DFT results

Compound  Space group  System  Method  Remark  Result  lab value
MnFe3  C2/m  -  MACE-MPA-0 (machine-learned potential)  doubtful  enthalpy of formation 0.1 eV atom⁻¹  -
rhombohedral GaAlO₃  R3c, rhombohedral  +3% uniaxial deformation along [0001]  HSE06@PBE  -  calculated smallest direct gap 5.505 eV  GaAlO3 (alloy, R-3c): band gap 6.45 eV (film, XPS energy-loss onset)
monoclinic Ge₃SiO₈  C2, monoclinic  -  DFT (PBEsol)  -  directionally averaged hole effective mass (harmonic mean) 2.917 m0  -
trigonal titanium monocarbide  P3m1, trigonal  -  DFT-LDA  -  atomic volume 11 A^3/atom  TiC (Fm-3m): volume 10.13 Å³/atom (diffraction)